Calculated properties

## Zn2CdSe3 (Cmc21)
r²SCAN results
formation energy: -0.8 eV per atom

## CaPdAuGa2 (I-4m2, No. 119), at 2.5 GPa
BLYP results
density of states within about 0.2 eV of the Fermi level: 0.463 states/eV per atom

## Sc2Ru3Co (R-3m, No. 166)
PBEsol+DMFT results
largest lasting moment of a d shell in the paramagnet: 0.361 μB
largest instantaneous moment of a d shell: 1.525 μB
mass enhancement of the quasiparticles: 1.340

## SnW2O8 (P-3m1)
HSE06+D3(BJ) results
theoretical band gap: 5.7 eV

## CuNiAl (P3m1, No. 156)
EAM (force field) results
lowest optical phonon at the zone centre (negative if imaginary): 52.16 cm⁻¹

## Ta2Ru5 (R-3m)
PET-OMAD-S (machine-learned potential) results
bulk modulus: 272 GPa

## MoNi5 (P-62m, No. 189)
LDA results
density of states within about 0.2 eV of the Fermi level: 1.139 states/eV per atom

## SiTe (P6_3mc, No. 186)
rev-vdW-DF2 results
density of states within about 0.2 eV of the Fermi level: 0.358 states/eV per atom
mean Fermi velocity: 2.850 10⁵ m/s
energy relative to the Cmc21 structure: 394.6 meV/atom

## Ba2PdS (Imma, No. 74)
PET-OMat-S (machine-learned potential) results
bulk modulus: 33 GPa

## Na6AsPS8 (Pm, No. 6)
HSE results
theoretical smallest direct gap: 3.467 eV

## C14H4F6N4 (P-1, No. 2)
DD-RSH-CAM results
theoretical smallest direct gap: 5.136 eV

## Sr2MnWO6 (P21/c), +1.6% biaxial strain in the (100) plane
r²SCAN results
remark: not the ground state
theoretical band gap: 1.0 eV

## AuCl3 (P2_1/c, No. 14), -0.5% biaxial strain parallel to (001)
rev-vdW-DF2 results
volume: 26 Å³ per atom
experiment: unstrained AuCl3 (P21/c): volume 26.81 Å³/atom (diffraction)

## NbW3S3Se5 (P3m1, No. 156), -1% biaxial strain parallel to (0001)
rev-vdW-DF2 results
density of states within about 0.4 eV of the Fermi level: 0.279 states/eV per atom
energy relative to the unstrained cell: 3.188 meV/atom
mean in-plane stress, positive in tension: -2.425 GPa

## PdPt2NiGe2 (P3m1, No. 156), at 1.5 GPa
HSE results
density of states within about 0.2 eV of the Fermi level: 0.252 states/eV per atom

## K2LiAg3V2O8 (P-4, No. 81), -1% biaxial strain parallel to (001)
GGA-PBEsol results
mean electron effective mass: 0.84 electron masses

## Au2HPSe4 (P1, No. 1)
MS-PBEl results
remark: doubtful: it includes the strain energy of another functional's geometry
formation energy: 0.0 eV per atom

## Ag2InBiI6 (R3, No. 146), in the unit cell of K2InBiI6
GGA-PBEsol results
hole mass (harmonic mean over directions): 0.623 m_e

## C6Br3F3 (C2/c, No. 15)
vdW-DF-C09 results
theoretical band gap: 2.9 eV

## Al10N8AsP (C222, No. 21)
PET-MAD-S 1.6 (machine-learned potential) results
shear modulus (Hill average): 86.71 GPa
Young's modulus (Hill average): 220.6 GPa
Poisson's ratio (Hill average): 0.272
Vickers hardness (empirical estimate): 13.09 GPa
longitudinal speed of sound in a polycrystal: 9.110 km/s
transverse speed of sound in a polycrystal: 5.099 km/s

## SrO2 (Pnma, No. 62)
r²SCAN results
volume: 17 Å³ per atom
experiment: SrO2 (I4/mmm): volume 13.76 Å³/atom (diffraction)

## Ge2SSe3 (Pm, No. 6)
rev-vdW-DF2 results
density of states within about 0.2 eV of the Fermi level: 0.285 states/eV per atom

## SiI3At (Pmn2_1, No. 31)
DSH results
theoretical band gap: 4.4 eV

## Ag2SiS3 (P2_1/c, No. 14)
r²SCAN results
shortest distance from Si to its first shell of neighbours: 2.092 Å
longest distance from Si to its first shell of neighbours: 2.178 Å